{"formula": "hexagonal Sr2Rh12Sn7", "sg": "#174", "xc": "DFT (r2SCAN)", "bulk modulus B [GPa]": 140}
{"formula": "Bi2Te3", "sg": "Pnma", "xc": "r²SCAN+rVV10", "V/N [Å³/atom]": 35.1, "measured": "Bi2Te3 (R-3m): volume = 33.87 Å³/atom (diffraction)"}